hexagonal LiNbS$_2$ (P-6m2) was studied in SevenNet-0 (machine-learned potential), where its V/N equals 16.0 Å3/atom. Measurements on LiNbS2 (P63/mmc) find a volume of 15.49 Å³/atom (diffraction).

trigonal MgSnO$_2$ (P3m1) (on the lattice of MgZnO2) was studied in DFT-PBEsol, where its density of electronic states g(E) within roughly 0.4 eV on either side of the Fermi level equals 0.173 states/eV per atom.

monoclinic In$_4$Ga$_3$AlN$_8$ (Pm) (+1% biaxial strain in the (001) plane) was studied in DFT-PBE, where its V/N equals 13.8 Å3/atom.

Within DFT-PBEsol, BaSrRu2O6 (Imm2) (at 10 GPa) is found to have a density of electronic states g(E) within roughly 0.2 eV on either side of the Fermi level of 0.527 states/eV per atom, a spin polarization P close to the Fermi level of -0.66 % and a largest on-site spin moment of 0.814 Bohr magnetons.

trigonal InGaAlP$_3$ (P3m1) (+1% biaxial strain in the (0001) plane) was studied in PET-OMAD-S+D3(BJ) (machine-learned potential), where its energy relative to the unstrained structure equals 2.104 meV per atom and its avg. in-plane stress (+ = tension) equals 1.573 GPa.

LuPb2AsO6 (P4/mmm) (at 20 GPa) was studied in PET-MAD-S 1.6 (machine-learned potential), where its V/N equals 11.9 Å3/atom.

Hf2MoCN2 (P-3m1) was studied in SevenNet-0 (machine-learned potential), where its bulk modulus B$_0$ equals 289 GPa.

wurtzite CdSe (P63mc) was studied in DFT-PBEsol, where its Voigt–Reuss–Hill shear modulus equals 15.22 GPa, its Hill-averaged Young's modulus equals 41.63 GPa, its elastic stiffness constant C$_{11}$ equals 73.93 GPa, its elastic stiffness constant C$_{12}$ equals 44.91 GPa and its elastic stiffness constant C$_{13}$ equals 37.88 GPa. Experiment gives it a shear modulus of 15.3 GPa, a Young's modulus of 41 GPa (polycrystal, 298 K), a C11 of 74.1 GPa, a C12 of 45.2 GPa (hexagonal, single crystal, constant electric field) and a C13 of 39.3 GPa (hexagonal, point group 6mm, single crystal).

orthorhombic SiGe (Pmma) was studied in DFT-r2SCAN, where its bulk modulus B$_0$ equals 86 GPa.

orthorhombic Ti$_4$RhAl$_7$ (Pmmm) was studied in DFT-PBE, where its density of electronic states g(E) within roughly 0.4 eV on either side of the Fermi level equals 0.657 states/eV per atom.

Within WC, alpha-Sn (Fd-3m) (at 3 GPa) (remark: doubtful) is found to have a density of electronic states g(E) within roughly 0.2 eV on either side of the Fermi level of 0.065 states/eV per atom.

Within DFT-PBE, tetragonal ScNbO$_4$ (P-4m2) is found to have a V/N of 10.8 Å3/atom.

Within DFT-r2SCAN, SiTa (I-4m2) is found to have a V/N of 16.7 Å3/atom.

Within DFT-PBE, orthorhombic GaB$_2$As$_3$ (Imm2) (-0.5% biaxial strain in the (001) plane) is found to have a maximum distance from B to its first-shell neighbors of 2.144 Å and an ε$_{zz}$ (z normal to the (001) plane) of 0.293 %.

Within rev-vdW-DF2, trigonal Co$_2$PBr (P3m1) is found to have a V/N of 18.1 Å3/atom.

orthorhombic Cu$_2$Zn$_3$O$_5$ (Imm2) was studied in SevenNet-l3i5 (machine-learned potential) (remark: without LO-TO splitting), where its highest-frequency Γ mode without LO–TO splitting equals 497 cm-1.

hexagonal WHfS$_2$Te$_2$ (P-6m2) was studied in vdW-DF-C09, where its calculated E$_g$ equals 0.00 eV.

InGaPSb (R3m) (+0.75% uniaxial strain along [0001]) was studied in PBE+D3(BJ), where its density of electronic states g(E) within roughly 0.2 eV on either side of the Fermi level equals 0.153 states/eV per atom and its average Fermi velocity equals 3.836 10⁵ m/s.

monoclinic HfZrTi$_2$Si$_8$ (Cm) was studied in PET-OMAD-S (machine-learned potential), where its Voigt–Reuss–Hill shear modulus equals 94.72 GPa and its Hill-averaged Young's modulus equals 229.0 GPa.

Zr3Cu (Pm-3m) was studied in DFT-r2SCAN, where its density of electronic states g(E) within roughly 0.2 eV on either side of the Fermi level equals 1.225 states/eV per atom and its average Fermi velocity equals 2.800 10⁵ m/s.

rhombohedral Hf$_5$C$_2$N$_3$ (R-3m) (-2.4% biaxial strain in the (0001) plane) was studied in DFT-PBE, where its ε$_{zz}$ (z normal to the (0001) plane) equals 1.528 %.

trigonal Ga$_2$AlAs$_3$ (P3m1) was studied in DFT-PBE, where its electron effective mass equals 0.04 m₀.

Within PBE+U, orthorhombic RbV$_3$TaO$_9$ (Pmn2$_1$) is found to have a heat of formation of -2.70 eV/atom.

Within DFT-PBEsol, trigonal Ge$_2$Si (P3m1) is found to have a lowest zone-center optical phonon frequency (negative if imaginary) of 60.60 cm-1.

AlYO3 (P3m1) (at 4 GPa) was studied in HSE06@PBE, where its calculated minimum direct band gap equals 5.078 eV.

Within rev-vdW-DF2, monoclinic Sb$_4$Se$_3$Te$_3$ (P2/m) is found to have a heat of formation of -0.18 eV/atom.

Within r²SCAN+D3(BJ), Janus SnSSe (P3m1) is found to have an elastic stiffness constant C$_{13}$ of 11.74 GPa, an elastic stiffness constant C$_{33}$ of 28.92 GPa, an elastic stiffness constant C$_{44}$ of 9.25 GPa and a polycrystalline Poisson's ratio ν (Hill average) of 0.242.

Within rev-vdW-DF2, trigonal Ge$_2$Ga$_2$Te$_5$ (P-3m1) (-1% biaxial strain in the (0001) plane) is found to have an ε$_{zz}$ (z normal to the (0001) plane) of 0.954 %.

Within DFT-PBE, ZrMoCN (R3m) is found to have a heat of formation of -0.75 eV/atom.

Hf$_2$BaSrO$_6$ (P4/mmm) was studied in PBEsol+U, where its electron effective mass equals 0.48 m₀.

Within MACE-MPA-0 (machine-learned potential), BaSrCu2O4 (Amm2) is found to have a Voigt–Reuss–Hill shear modulus of 35.05 GPa and a Hill-averaged Young's modulus of 92.49 GPa.

monoclinic TiPtS$_4$ (P2/m) (on the lattice of HfPtS4) was studied in DFT-PBE, where its harmonic average of the effective mass of holes over crystal directions equals 0.590 m₀.